Calculated properties

Cd$_4$BeS$_5$ (I$\bar{4}$)
functional: r2SCAN+rVV10
calculated density: 4.60 g/cm³
decomposition energy ΔE$_d$ (compound minus competing phases): 21 meV atom⁻¹
crystal binding energy relative to isolated atoms: 3.31 eV/atom

Ho2CdGe2 (P4/mbm)
functional: r²SCAN
formation energy per atom: -0.81 eV/atom

barium orthogermanate (Ba$_2$GeO$_4$) (Pnma)
functional: r²SCAN
atomic volume: 16.9 Å^3/atom

SrCaCrNbO$_6$ (Pc), (010) slab
functional: GGA-PBEsol
surface energy: 1.41 J m-2

hexagonal caesium cadmium bromide, Br vacancy (VBr)
functional: the study of a defect in DD-RSH-CAM (with r2SCAN+rVV10's lattice and size correction)
DD-RSH-CAM acceptor transition level of the defect relative to the valence band maximum: 3.97 eV
depth of the deepest CTL from the closest band edge (DD-RSH-CAM functional): 1.85 eV
donor ionization energy of the anion vacancy relative to the conduction band edge from DD-RSH-CAM: 1.85 eV

Mg2CdS3 (Cc), (010) surface
functional: r2SCAN+rVV10
electron affinity E$_{ea}$ calculated with a semilocal XC functional: 3.68 eV
depth of the valence band maximum below the vacuum level in semilocal DFT: 6.77 eV

L12 TiPt$_3$ (Pm$\bar{3}$m)
functional: r²SCAN
atomic volume: 15.1 Å^3/atom
experimental value: volume = 14.80 Å³/atom (diffraction)

Ag$_2$SnSeS$_2$ (Imm2)
functional: HSE
calculated min. direct gap: 0.55 eV
calculated electronic band gap E$_g$ with SOC included: 0.52 eV